Q: What does DFT (PBEsol) give for orthorhombic ordered CaPd2Si0.5Ge0.5Sb (Amm2) (in the Ca2Pd4SiGeAs2 lattice) (remark: without LO-TO splitting)?
A: The highest phonon wavenumber at q = 0 (without LO–TO splitting) is 396 1/cm.

Task: estimate the DFT (PBEsol) result for La2SbTe (C2/m).
Answer: electronic DOS in a window of about ±0.4 eV centered on the Fermi energy 0.485 states/eV per atom and highest Gamma-point phonon wavenumber of the calculated cell 152.3 1/cm

Task: estimate the optB88-vdW result for monoclinic Zn3Al (C2/m).
Answer: v_t (polycrystal) 1.840 km s⁻¹ and Debye temperature from elastic constants 248.9 K

Q: What does r²SCAN+SOC give for Ti2WAl3 (Cmmm)?
A: The V/N is 16 Å³ per atom.

Q: What does hybrid DFT (HSE06) give for SrB2S4 (Cccm)?
A: The calculated direct band gap is 3.525 eV.

Q: What does DFT (PBEsol) give for Al4PN3 (P-43m)?
A: The Voigt–Reuss–Hill shear modulus is 81.91 GPa, the VRH Young's modulus is 208.9 GPa, the highest Gamma-point phonon wavenumber of the calculated cell is 564.8 1/cm, the energy of mixing ΔE_mix (reference states: AlP and AlN, both in space group F-43m) is 269.6 meV per atom, the Voigt-Reuss-Hill Poisson ratio ν_VRH is 0.275 and the estimated Vickers hardness (empirical correlation) is 12.37 GPa.

Q: What does PET-OMat-S (machine-learned potential) give for rhombohedral LaPdNiZn (R3m) (remark: without LO-TO splitting)?
A: The highest phonon wavenumber at q = 0 (without LO–TO splitting) is 212 1/cm.

Q: What does r²SCAN+rVV10 give for rhombohedral ScGeSbSe4 (R3m) (remark: without LO-TO splitting)?
A: The highest phonon wavenumber at q = 0 (without LO–TO splitting) is 281 1/cm.

Task: estimate the DFT (PBEsol) result for monoclinic MgY4Se7 (Cm).
Answer: bulk modulus B 66 GPa

Q: What does DFT (PBEsol) give for trigonal SnGe2STe2 (P3m1)?
A: The calculated direct band gap is 0.333 eV.

Task: estimate the HLE17 result for tetragonal Mg2CuGaSe4 (I-42m) (+1.6% axial strain in the [110] direction).
Answer: calculated electronic band gap 1.8 eV

Task: estimate the DFT (PBEsol) result for cubic Ca3AlO (Pm-3m) (+1% axial strain along [110] at fixed cross-section).
Answer: electronic DOS in a window of about ±0.2 eV centered on the Fermi energy 0.711 states/eV per atom, elastic strain energy 0.722 meV per atom and tension-positive uniaxial stress 1.074 GPa

Task: estimate the G0W0+BSE result for tetragonal Sr2OTe (P4/nmm).
Answer: BSE refractive index at 589 nm 2.344

Task: estimate the hybrid DFT (HSE06) result for tetragonal YTiS (P4/nmm).
Answer: bulk modulus B 94 GPa

Task: estimate the hybrid DFT (HSE06) result for SrZrPt2 (P4/mmm).
Answer: lowest zone-center optical phonon frequency (negative if imaginary) 69.40 1/cm

Task: estimate the HISS result for trigonal FrRbAg2Te2 (P-3m1).
Answer: bulk modulus B 25 GPa

Task: estimate the BEEF-vdW result for orthorhombic PtGe2 (Pnnm) (+3.6% axial strain in the [001] direction).
Answer: electronic DOS in a window of about ±0.2 eV centered on the Fermi energy 0.470 states/eV per atom, elastic strain energy 2.452 meV per atom and tension-positive uniaxial stress 0.996 GPa

Task: estimate the PET-OMAD-S (machine-learned potential) result for BaCa3Zn4Ge4 (C2/m) (-2.4% uniaxial strain along [001]).
Answer: lowest zone-center optical phonon frequency (negative if imaginary) 55.58 1/cm

Task: estimate the PET-OMAD-S (machine-learned potential) result for monoclinic ordered SrLuCuSe0.5S2.5 (Cm).
Answer: ΔE_f -1.6 eV atom⁻¹

Task: estimate the MACE-MPA-0 (machine-learned potential) result for trigonal SrBePH (P3m1).
Answer: ΔE_f -0.8 eV atom⁻¹

Task: estimate the DFT-LDA result for LaInTe2 (R3m) (+2% uniaxial strain along [11-20]).
Answer: elastic strain energy 1.123 meV per atom and tension-positive uniaxial stress 0.521 GPa

Q: What does DFT (PBEsol) give for CdScAu2Si2 (P-6m2)?
A: The bulk modulus B is 117 GPa.

Task: estimate the DFT (PBEsol) result for PtAu3 (C2/m) (-1.2% biaxial strain in the (001) plane).
Answer: calculated electronic band gap 0.0 eV

Q: What does hybrid DFT (HSE06) give for α-SnS (Pnma) (1 GPa)?
A: The calculated direct band gap is 1.499 eV.
In experiments on SnS (alpha-SnS, orthorhombic Pnma) at ambient pressure, the smallest direct gap is 1.39 eV (single crystal, 27 K, spectroscopic ellipsometry).